compound & space group & case & theory & remark & result & measured \\
\hline
Al$_2$In$_4$As$_5$Sb & Cm, monoclinic & biaxially strained by +1% in the (100) plane & DFT-PBEsol & - & average volume per atom 27.5 Å³/atom & - \\
VPrGe$_3$ & P6$_3$/mmc, hexagonal & - & DFT-PBE & - & a 6.287 angstrom; length of lattice vector c 5.645 angstrom & a = 6.229, c = 5.657 Å (polycrystal, powder X-ray diffraction) \\
VTiO$_4$ & P2$_1$/c, monoclinic & - & LAK & - & net magnetization 0.17 μB/atom & - \\
MgSnN$_2$ (magnesium tin nitride) & P3m1, trigonal & - & DFT-PBE & - & isotropic shear modulus μ (Hill approximation) 56.98 GPa; polycrystalline Young's modulus (Hill) 146.5 GPa; elastic stiffness coefficient c$_{11}$ 205.0 GPa; elastic stiffness coefficient c$_{12}$ 85.61 GPa; elastic stiffness coefficient c$_{13}$ 62.93 GPa; elastic stiffness coefficient c$_{33}$ 193.7 GPa & - \\
Rh$_3$ZrB$_2$ & P6/mmm, hexagonal & - & DFT-PBE & - & enthalpy of formation -0.63 eV per atom & - \\
CdSiAs$_2$ (cadmium silicon diarsenide) & I-42d, tetragonal & in the unit cell of ZnSiAs$_2$ & MS2 & - & effective mass of electrons 0.31 m0 & - \\
ordered Zr$_{0.5}$Hf$_{0.5}$O$_2$ & P2$_1$/c, monoclinic & - & DFT-PBEsol & doubtful & effective mass of electrons 0.76 m0 & - \\
Ni$_7$PdGe$_4$Si$_4$ & Pm, monoclinic & biaxially strained by +2.25% in the (001) plane & MACE-MPA-0 (machine-learned potential) & - & strain energy E$_s$ 6.398 meV/atom; mean biaxial stress (tension positive) 3.375 GPa & - \\
ZrIn$_2$SnO$_6$ & R32, rhombohedral & - & MACE-MPA-0 (machine-learned potential) & - & enthalpy of formation -1.88 eV per atom & - \\
AgLiO & C2/c, monoclinic & at p = 2.5 GPa & DFT-HSE06 & - & computed band gap 1.84 eV & - \\
SnSe$_2$ (stannic selenide) & - & two-dimensional crystal & DFT-PBE & - & frequency of the lowest Γ-point optical mode (negative values denote imaginary frequencies) 110.5 cm^-1 & - \\
ordered Mg$_{0.25}$Zn$_{0.75}$S & P3m1, trigonal & - & SevenNet-l3i5 (machine-learned potential) & - & average volume per atom 20.9 Å³/atom & - \\